DFT results

At the MACE-MPA-0 (machine-learned potential) level, sodium silicide (P3m1) (remark: doubtful: it includes the strain energy of another functional's geometry) shows an E_form of 0.0 eV atom⁻¹.

At the WC level, TaW2Mo (Immm) shows a density of electronic states g(E) within roughly 0.4 eV on either side of the Fermi level of 0.444 states/eV per atom.

According to r²SCAN+SOC, yttrium disilicide (C2/m) has a mean atomic volume of 22 Å3/atom. Experimentally, YSi2 (P6/mmm) has a volume of 17.53 Å³/atom (diffraction).

At the PET-OMat-S (machine-learned potential) level, cubic MgTi2O4 (ε_biax = +3% in the (110) plane) (remark: without LO-TO splitting) shows a highest optical phonon frequency at Γ of 594 1/cm.

According to PET-OMat-S (machine-learned potential), TiMoN (P31m) has an elastic stiffness c44 of 121.6 GPa, a Hill-averaged Poisson ratio of 0.285, a polycrystalline longitudinal elastic wave velocity vl of 7.553 km s⁻¹, a transverse acoustic velocity vT in polycrystalline form of 4.144 km s⁻¹ and a Debye temperature from elastic constants of 597.9 K.

According to HSE06, In3AlAs3Sb (Pm) has a calculated smallest valence-to-conduction band gap at the same k-point of 0.316 eV and a harmonic average of the effective mass of holes over crystal directions of 0.092 m_0.

At the HSEsol level, ZrSn2Ga (I4/mmm) (remark: without LO-TO splitting) shows a highest optical phonon frequency at Γ of 157 1/cm.

According to HSE06, TiTa2Ru (I4/mmm) has a calculated band gap Eg of 0.0 eV.

At the r2SCAN level, LiGaSnS4 (I-4) shows a min. optical phonon freq. at Γ (imag. as negative) of 102.1 1/cm, a mean clamped-ion dielectric constant of 4.921, an orientationally averaged refractive index in the long-wavelength limit of 2.218 and a refractive index difference ne − no of 0.089.

According to HSE06, Al4NAs3 (Amm2) (ε_biax = +1% in the (010) plane) has an elastic strain energy of 2.005 meV per atom and a direction-averaged in-plane stress σip (positive for tension) of 1.661 GPa.

At the r2SCAN level, antifluorite magnesium silicide (ε_biax = +1% in the (001) plane) shows a mean atomic volume of 21 Å3/atom. Experimentally, unstrained Mg2Si (Fm-3m) has a volume of 21.34 Å³/atom (diffraction).

According to HSE06+BSE, SrZn2F6 (C2/m) (ε_biax = -1.2% in the (001) plane) has an EB of the lowest-lying direct exciton of 1.832 eV, a first bright exciton energy EX of 5.743 eV and a refractive index at 589 nm including excitonic effects of 1.526.

At the r²SCAN+D3(BJ) level, Ba4MgTe5 (R-3m) shows an electron effective mass of 0.40 m_0.

At the LAK level, LaPtGe (Fdd2) shows a density of electronic states g(E) within roughly 0.4 eV on either side of the Fermi level of 0.564 states/eV per atom.

At the r2SCAN level, Sc2O2Te (P-3m1) shows an E_form of -3.0 eV atom⁻¹.

At the LDA level, Mg2Sc6C (Fm-3m) (in the Mg2Sc6O lattice) shows a calculated band gap Eg of 0.0 eV.

According to PBEsol, MgLiVO4 (Cmcm) has a frequency of the highest optical mode at Γ in the computed cell of 905.1 1/cm.

According to PET-OMat-S (machine-learned potential), ZrAuCuSn (Pmmm) has an E_form of -0.3 eV atom⁻¹.

At the HSE06 level, YCo2Sn (Fm-3m) shows a net magnetic moment μ of 0.8 μB per atom.

According to r²SCAN+D3(BJ), CsRbK2OI2 (I4mm) has a mean atomic volume of 38 Å3/atom.

At the r²SCAN+D3(BJ) level, CdI2-type titanium ditelluride shows a mean atomic volume of 27 Å3/atom. In the lab, TiTe2 (P-3m1) shows a volume of 26.76 Å³/atom (diffraction).

At the PBEsol level, ordered ScTe0.5Se0.5 (P-6m2) shows a K0 of 79 GPa.

At the GFN1-xTB (tight binding) level, Ge3Si7 (Imm2) (+1% uniaxial strain along [010]) shows an elastic strain energy of 0.769 meV per atom and a uniaxial tensile stress (negative in compression) of 1.083 GPa.

At the r2SCAN level, Mo4GaGe (P4/mmm) shows a ρ of 9.586 g/cc, an average nearest-neighbor distance of 2.685 angstrom, a cell length a of 3.231 angstrom, a lattice parameter c of 8.730 angstrom and a Mo-site bond length averaged over the 14 nearest neighbours of 2.883 angstrom.

At the HSE06 level, Fe3Pt6MnNi2 (C2/m) (remark: not the ground state) shows an E_form of -0.5 eV atom⁻¹.

According to HSE06, ordered ScAl0.5In0.5 (Fm-3m) has a mean atomic volume of 21 Å3/atom.

According to HSE06, Ti3Zn2Sn (P4/mmm) (in the Ti3Zn2Ga lattice) has a density of electronic states g(E) within roughly 0.2 eV on either side of the Fermi level of 0.573 states/eV per atom.

At the PBEsol level, ZnRhF6 (R-3) (ε_biax = +0.8% in the (0001) plane) shows a min. optical phonon freq. at Γ (imag. as negative) of 123.4 1/cm.

At the PBEsol level, Hf2Mn (I4/mmm) shows a mean atomic volume of 17 Å3/atom.

At the HSE06 level, K2CuIrH6 (P-3m1) (ε_biax = +0.5% in the (0001) plane) (remark: without LO-TO splitting) shows a highest optical phonon frequency at Γ of 2006 1/cm.

According to PBEsol, In4Al4NAs7 (R3m) (under an applied pressure of 3 GPa) (remark: without LO-TO splitting) has a highest optical phonon frequency at Γ of 703 1/cm.

According to PBEsol, Ba3NF3 (P21/m) has an E_form of -2.7 eV atom⁻¹.